Simulation summary

| Formula | Symmetry | Functional | Volume [Å³/atom] | experiment |
|---|---|---|---|---|
| Cu6YSi2 | P4/mmm, tetragonal | r2SCAN | 13.8 | - |
| Pd7Ba2 | R-3m, rhombohedral | r2SCAN | 20.1 | - |
| MgTiIn2 | P4/mmm | r2SCAN | 20.7 | - |
| C8H6Br4 | P-1, triclinic | r2SCAN+rVV10 | 14.3 | volume = 14.70 Å³/atom (100 K, diffraction) |